Calculated properties

DFT-PBEsol gives SnSiO4 in C222_1, No. 20 a bulk modulus B of 11 GPa. WC predicts that the (001) surface of diamond cubic Si in Fd-3m (5.5 Å film, hydrogen-capped) has a calculated smallest valence-to-conduction band gap at the same k-point of 1.959 eV. As measured, bulk Si (Fd-3m) has a smallest direct gap of 3.4 eV (300 K). MACE-MPA-0 (machine-learned potential) predicts that Si3C2Ge in I-4m2, No. 119 (remark: doubtful: it relaxed to a cell whose proportions differ from the given one's by over 8%) has an elastic stiffness constant C44 of 69.62 GPa. LAK gives AlGaPAs in Pmc2_1, No. 26 a calculated band-gap energy of 1.82 eV. PBE+D3(BJ) predicts that an ultrathin sheet of 2H-TaS2 (2-layer stack) has a mean nearest-neighbour distance of 2.468 Å, a vertical height h between the lowest and highest atoms of 9.032 Å and an average layer spacing d_avg of 5.891 Å. DFT-r2SCAN gives the neutral C vacancy in TaNbCN in Pmm2, No. 25 (32-site supercell, all Δμ = 0 relative to the elemental phases) an E_form of 1.71 eV. DFT-PBEsol gives neutral Br on the Cl site (1-fold site) in Cs2Ge2Cl3Br3 in Cm, No. 8 (supercell of 30 atoms) an avg. 1NN radial relaxation around the defect (+ outward, − inward) of 0.103 Å and a largest atomic shift in the host crystal of 0.103 Å. DFT-r2SCAN predicts that orthorhombic BaCl2(001) surface (9.4 Å slab) has an IP of 7.18 eV. DFT-PBEsol gives CaAgP in P-62m a lattice constant a of 6.924 Å, a c lattice constant of 4.145 Å, a D_calc of 5.179 g/cm³, a mean nearest-neighbour distance of 2.719 Å and a smallest interatomic separation of 2.638 Å. Measurements on it find a = 7.045, c = 4.174 Å (powder, Guinier X-ray diffraction). PBE+D3(BJ) gives the neutral Pt vacancy in CdI2-type PtSe2 (Pt-rich chemical potentials, 27 atoms per supercell, biaxial ε∥ = -1.5% in (0001)) an E_form of 2.52 eV. DFT-PBEsol gives HfO2 in Pca21 (remark: doubtful) an E_form of -3.55 eV atom⁻¹. Experiment gives HfO2 (phase not stated) a formation enthalpy of -271.5 kcal/mol (298 K). PET-OMat-S (machine-learned potential) predicts that spinel CdAl2S4 has a bulk modulus B of 80 GPa. When CdAl2S4 (tetragonal, I-4) is measured, the bulk modulus is 44.6 GPa. DFT-PBE predicts that MnZnOS(11-20) surface in P3m1, No. 156 (5.5 Å slab) has a surface energy σ of 0.45 J m⁻². rSCAN gives Heusler LiPd2Ge in Fm-3m, No. 225 a density of states within about 0.4 eV of the Fermi energy of 0.428 states/eV per atom. DFT-PBEsol gives PdNiGeSi in Pmn21 an atomic volume of 13.9 A^3/atom. WC gives a Mn-for-Si substitution (next to 4 Ge) in Ge2Si in C2/m, No. 12 (with 25% manganese) a M_tot per cell of 3.046 μB and a maximum site-projected spin moment of 3.182 μB. DFT-PBE predicts that a P-for-S substitution (next to 3 Co and 1 S) in FeCo3S8 in R-3, No. 148 (substituted fraction x = 1/16) has a lattice constant a of 7.719 Å, a c lattice constant of 9.487 Å, an average of the 4 shortest interatomic distances from the doping site of 2.243 Å and a change in average atomic volume of -0.772 %. DFT-PBE gives InBTeF4 in F-43m, No. 216 an atomic volume of 16.5 A^3/atom. DFT-r2SCAN predicts that TaAl3 in Cmmm, No. 65 has a density of states within about 0.4 eV of the Fermi energy of 0.442 states/eV per atom. rev-vdW-DF2 gives an ultrathin sheet of alpha-PbO in P4/nmm, No. 129 (1 monolayer) an electron affinity χ of 2.32 eV. DFT-PBE gives zinc-blende SiGe a calculated smallest valence-to-conduction band gap at the same k-point of 1.516 eV. MS2 gives K2PbO3 in Cmcm (remark: doubtful: it includes the strain energy of another functional's geometry) an E_form of -1.34 eV atom⁻¹. WC gives the neutral O vacancy (4-fold site) in Sr2GaTaO6 in I4/m, No. 87 (supercell of 30 atoms) a calculated largest gap near EF of 2.225 eV and a calculated E_LUMO − E_HOMO of 2.225 eV. DFT-PBE predicts that Cu2TlInSe4 in I-4, No. 82 has a lattice constant a of 5.921 Å and a c lattice constant of 11.92 Å. DFT-PBE gives Al2AsP in P3m1, No. 156 (remark: doubtful: it includes the strain energy of another functional's geometry) an E_form of -0.55 eV atom⁻¹. revPBE predicts that a Zn-for-Li substitution in CsLi2Cl3 in Cmcm, No. 63 (substituted fraction x = 1/8) (remark: doubtful: it includes the strain energy of another functional's geometry) has a ΔE_sub of 3.58 eV. PET-MAD-S 1.6 (machine-learned potential) gives W2MoS9 in Cmmm an atomic volume of 27.3 A^3/atom. DFT-PBEsol predicts that a neutral Ga interstitial in In4GaP5 in Cm, No. 8 (supercell of 30 atoms) (remark: doubtful) has a M_tot per cell of 0.142 μB and a maximum site-projected spin moment of 0.015 μB. AM05 predicts that a neutral Cd interstitial in CdHg3Se4 in P-42m (under -0.5% of biaxial strain in the (001) plane, 32-atom cell, from the pure elements) (remark: doubtful: it includes the strain energy of another functional's geometry) has an E_form of 1.01 eV. DFT-PBE predicts that HInO2(100) surface in Pmn2_1, No. 31 (16.7 Å slab) has an IP of 6.42 eV. PBE+D3(BJ) predicts that HfVSe4 in P2/m, No. 10 has an average layer spacing d_avg of 5.922 Å. DFT-PBE predicts that VPt3 in Pm-3m, No. 221 has a lattice constant a of 3.919 Å. Experiment gives it a = 3.87 Å (diffraction).